DFT results

crystal & space group & case & experimental value & method & remark & result \\
\hline
layered hexagonal AlN co-doped with 8.33 cat% Ca and 8.33 cat% Hf, held flat & - & Al$_{40}$Ca$_4$Hf$_4$N$_{48}$ SQS supercell, one configuration, coherent with wurtzite (0001) at -3% biaxial strain & - & r2SCAN+rVV10 & not checked against measurements & lattice constant a 3.107 Å; lattice constant c 4.943 Å \\
cubic nickel disilicide & Fm-3m & cubic fluorite phase & a = 5.406 Å (cubic Fm-3m, diffraction) & r²SCAN & - & lattice constant a 5.384 Å \\
polar orthorhombic (Pca21) Hf0.5Zr0.5O2 with Sc on 12.5% of the cation sites and W on 6.25% of the cation sites & - & stress-free, one quasi-random Hf13Zr13Sc4W2O64 cell & - & r²SCAN & not checked against measurements & lattice constant a 5.268 Å; lattice constant b 5.034 Å; lattice constant c 5.068 Å \\
AlAs & F-43m & under a constant hydrostatic pressure of 4 GPa & AlAs (zincblende, F-43m) at ambient pressure: a = 5.661 Å (298 K) & r²SCAN & - & lattice constant a 5.586 Å \\
(111)-oriented BaTiO$_3$/BaZrO$_3$ perovskite superlattice & - & 1 and 1 cation planes in turn, stress-free, space group Fm-3m, pseudocubic axes a ≤ b ≤ c & - & PBEsol & not checked against measurements & lattice constant a 4.072 Å; lattice constant b 4.072 Å; lattice constant c 4.072 Å; volume per formula unit 67.52 Å³; mean bond angle at the anions that join octahedra 180.0 degrees \\
polar orthorhombic Hf$_{0.5}$Zr$_{0.5}$O$_2$ (space group Pca2_1) with 12.5% of the cations replaced by Al and 6.25% by Mo & - & unstressed, disorder represented by a single Hf$_{13}$Zr$_{13}$Al$_4$Mo$_2$O$_{64}$ quasirandom cell & - & r²SCAN & not checked against measurements & lattice constant a 5.313 Å; lattice constant b 4.999 Å; lattice constant c 5.046 Å \\
periodically repeated stack of (001)-oriented TiO$_2$ and SnO$_2$ layers on a common anatase lattice & - & period of 5 + 1 cation planes, relaxed to zero stress, I-4m2 symmetry, axes a ≤ b referred to the ideal anatase cell & - & r2SCAN+rVV10 & not checked against measurements & lattice constant a 3.799 Å; lattice constant b 3.799 Å; lattice constant c 9.741 Å; volume per formula unit 35.14 Å³ \\
Gd-substituted GaN in the layered hexagonal phase, kept flat, with Gd at 33.3% cation-site occupancy & - & Ga$_{32}$Gd$_{16}$N$_{48}$ SQS supercell, one configuration, coherent with wurtzite (0001) at +2% biaxial strain & - & r2SCAN+rVV10 & not checked against measurements & lattice constant a 3.472 Å; lattice constant c 5.091 Å \\
polar orthorhombic (Pca21) Hf0.5Zr0.5O2 with Ta on 12.5% of the cation sites and N on 6.25% of the anion sites & - & stress-free, one quasi-random Hf14Zr14Ta4O60N4 cell & - & HSE06 & not checked against measurements & lattice constant a 5.243 Å; lattice constant b 5.024 Å; lattice constant c 5.062 Å \\
polar orthorhombic (Pca21) ZrO2 with Y on 6.25% of the cation sites and Mo on 3.12% of the cation sites & - & stress-free, one quasi-random Zr29Y2MoO64 cell & - & PBEsol & not checked against measurements & lattice constant a 5.267 Å; lattice constant b 5.063 Å; lattice constant c 5.084 Å \\
polar Pca2₁ HfO$_2$ containing Ho on 12.5% of cation sites together with compensating O-site vacancies on 3.12% of O sites & - & unstressed, disorder represented by a single Hf$_{28}$Ho$_4$O$_{62}$ quasirandom cell & - & PBEsol & not checked against measurements & lattice constant a 5.240 Å; lattice constant b 5.055 Å; lattice constant c 5.104 Å \\
rocksalt MgO with 1 B_Mg and 1 N_O per 16 f.u. & - & most stable configuration found, fully relaxed, monoclinic Cm, pseudocubic a ≤ b ≤ c & - & r2SCAN+rVV10 & not checked against measurements & lattice constant a 4.190 Å; lattice constant b 4.206 Å; lattice constant c 4.206 Å; volume per formula unit 18.53 Å³; largest deviation of a cell angle from 90° 0.6 degrees \\
NaCl-type AlN with 8.33% Li and 16.7% Ti substitution on the cation sublattice & - & unstressed, disorder represented by a single Al$_{36}$Ti$_8$Li$_4$N$_{48}$ quasirandom cell & - & r²SCAN & not checked against measurements & lattice constant a 4.091 Å \\
NaCl-type GaN with 8.33% Zn and 8.33% Ge substitution on the cation sublattice & - & unstressed, disorder represented by a single Ga$_{40}$Zn$_4$Ge$_4$N$_{48}$ quasirandom cell & - & PBEsol & not checked against measurements & lattice constant a 4.226 Å \\
Ca-substituted ZnO in the layered hexagonal phase, kept flat, with Ca at 25% cation-site occupancy & - & Zn$_{36}$Ca$_{12}$O$_{48}$ SQS supercell, one configuration, coherent with wurtzite (0001) at +1% biaxial strain & - & r2SCAN+rVV10 & not checked against measurements & lattice constant a 3.404 Å; lattice constant c 4.752 Å \\
Y-substituted AlN in the layered hexagonal phase, kept flat, with Y at 8.33% cation-site occupancy & - & Al$_{44}$Y$_4$N$_{48}$ SQS supercell, one configuration, coherent with wurtzite (0001) at 0% biaxial strain & - & r2SCAN+rVV10 & not checked against measurements & lattice constant a 3.166 Å; lattice constant c 4.520 Å \\
perovskite BaTiO$_3$:Mg,Nb (1 Mg_Ti + 2 Nb_Ti per 8 f.u.) & - & most stable configuration found, fully relaxed, monoclinic Cm, pseudocubic a ≤ b ≤ c & - & r2SCAN+rVV10 & not checked against measurements & lattice constant a 4.027 Å; lattice constant b 4.040 Å; lattice constant c 4.040 Å; volume per formula unit 65.72 Å³; mean bond angle at the anions that join octahedra 174.1 degrees; largest deviation of a cell angle from 90° 0.1 degrees \\
rock salt GaN with Ca on 4.17% of the cation sites and Ge on 4.17% of the cation sites & - & stress-free, one quasi-random Ga44Ca2Ge2N48 cell & - & r²SCAN & not checked against measurements & lattice constant a 4.248 Å \\
cubic zinc-blende Al$_{0.75}$Sc$_{0.25}$N with 8.33% of the cations substituted by Mg and 8.33% by Hf & - & unstressed, disorder represented by a single Al$_{28}$Sc$_{12}$Hf$_4$Mg$_4$N$_{48}$ quasirandom cell & - & r2SCAN+rVV10 & not checked against measurements & lattice constant a 4.564 Å \\
layered hexagonal GaN co-doped with 8.33 cat% Zn and 8.33 cat% Zr, held flat & - & Ga$_{40}$Zn$_4$Zr$_4$N$_{48}$ SQS supercell, one configuration, coherent with wurtzite (0001) at +2% biaxial strain & - & PBEsol & not checked against measurements & lattice constant a 3.291 Å; lattice constant c 4.860 Å \\
Hf$_{0.5}$Zr$_{0.5}$O$_2$ (polar orthorhombic, Pca2_1) co-doped with Gd on 6.25% and Ge on 3.12% of cation sites, with charge-compensating vacancies on 1.56% of the O sublattice & - & unstressed, disorder represented by a single Zr$_{15}$Hf$_{14}$Gd$_2$GeO$_{63}$ quasirandom cell & - & HSE06 & not checked against measurements & lattice constant a 5.269 Å; lattice constant b 5.070 Å; lattice constant c 5.102 Å \\
ZnO, layered hexagonal, buckling suppressed by constraint, Al dopant on 12.5% and compensating V$_{cation}$ on 6.25% of cation sites & - & unstressed, disorder represented by a single Zn$_{39}$Al$_6$O$_{48}$ quasirandom cell & - & LDA & - & lattice constant a 3.346 Å; lattice constant c 4.362 Å \\
rock-salt-structured CaO with Ca-site Zn substitution (8 in 16 f.u.) & - & single stress-free SQS cell, P1, axes a$_{pc}$ ≤ b$_{pc}$ ≤ c$_{pc}$ & - & r2SCAN+rVV10 & not checked against measurements & lattice constant a 4.511 Å; lattice constant b 4.583 Å; lattice constant c 4.596 Å; volume per formula unit 23.76 Å³; largest deviation of a cell angle from 90° 0.2 degrees \\
anatase TiO2 with 2 Al for Ti and 1 O vacancy in 32 formula units & - & lowest arrangement found, stress-free, space group C2/m, the ideal anatase cell's axes a ≤ b & - & PBEsol & not checked against measurements & lattice constant a 3.747 Å; lattice constant b 3.794 Å; lattice constant c 9.576 Å; volume per formula unit 34.03 Å³; largest deviation of a cell angle from 90° 0.2 degrees \\